## Zr3Ti3Ge2As in P-62m, +2% equibiaxial strain in (0001)
HSE06 results
remark: doubtful
energy relative to the unstrained cell: 8.774 meV/atom

## NaAg2TiF7 in Cm
r2SCAN results
mean electron effective mass: 1.00 electron masses

## TaNi5 in P-62m
MACE-MPA-0 (machine-learned potential) results
remark: without LO-TO splitting
highest zone-center phonon frequency: 257 cm⁻¹

## BeHg4Se5 in I-4
PBEsol+SOC results
remark: doubtful: it includes the strain energy of another functional's geometry
formation energy: -0.3 eV per atom

## Sr2HfPtO6 in C2/m
r2SCAN results
remark: without LO-TO splitting
highest zone-center phonon frequency: 815 cm⁻¹

## TlSe-type thallium indium telluride, under 3 GPa pressure
WC results
volume: 29 Å³ per atom
experimental value: TlInTe2 (I4/mcm) at ambient pressure: volume = 32.38 Å³/atom (diffraction)

## layered hexagonal MgMoN2, +0.8% equibiaxial strain in (11-20)
PBEsol results
volume: 10 Å³ per atom
experimental value: unstrained MgMoN2 (P63/mmc): volume = 9.68 Å³/atom (298 K, diffraction)

## NaLiNb2O6 in R3
PBEsol results
mean electronic relative permittivity: 4.234
long-wavelength refractive index (mean over directions): 2.058
birefringence (extraordinary less ordinary index): -0.421

## D022 ZrAl3 in I4/mmm
PET-OMat-S (machine-learned potential) results
volume: 18 Å³ per atom

## KScSSe in P3m1
PBEsol results
formation energy: -1.6 eV per atom

## InAl3N2As2 in P3m1, +2.4% shear strain between [1-100] and [11-20]
MACE-MPA-0 (machine-learned potential) results
lowest optical phonon at the zone centre (negative if imaginary): 58.43 cm⁻¹

## Y3Tl3S3TeSe2 in Cm
rev-vdW-DF2 results
remark: doubtful
mean electron effective mass: 1.29 electron masses